MgMnGe$_3$O$_8$ (P6$_3$mc, #186) was studied in r2SCAN+U, where its total magnetic moment per atom equals 0.00 μB per atom.
Ge$_{11}$Si$_3$Se$_{20}$S$_8$ (P222, #16) was studied in HSEsol, where its total magnetic moment per atom equals 0.00 μB per atom.
Within r2SCAN+U, CaCo$_5$O$_{10}$ (P-1, #2) is found to have a total magnetic moment per atom of 0.00 μB per atom.
Co$_3$RhSn$_3$Ge$_3$Te$_6$ (R-3, #148) was studied in r2SCAN, where its total magnetic moment per atom equals 0.00 μB per atom.
Within r2SCAN, TiW$_3$Re$_2$ (P-3m1, #164) is found to have a total magnetic moment per atom of 0.00 μB per atom.
BaFeO$_3$ (P6$_3$/mmc, #194) was studied in r2SCAN, where its total magnetic moment per atom equals 0.00 μB per atom. In experiments on BaFeO3 (cubic perovskite, Pm-3m), the saturation moment per atom is 0.7 μB (powder, in a saturating field, magnetisation).
Within r2SCAN, InS (I4/mcm) is found to have a total magnetic moment per atom of 0.00 μB per atom.
Within r2SCAN, NbOsSb (F-43m) is found to have a total magnetic moment per atom of 0.00 μB per atom.
InSbS$_3$ (P2$_1$/m, #11) was studied in r2SCAN+rVV10, where its total magnetic moment per atom equals 0.00 μB per atom.
Within r2SCAN, Bi2Ir2O7 (P21) is found to have a total magnetic moment per atom of 0.00 μB per atom.
Within r2SCAN, ScGe (Cmcm) is found to have a total magnetic moment per atom of 0.00 μB per atom.
BaSr$_3$Be$_4$Si$_4$ (P-3m1, #164) was studied in r2SCAN, where its total magnetic moment per atom equals 0.00 μB per atom.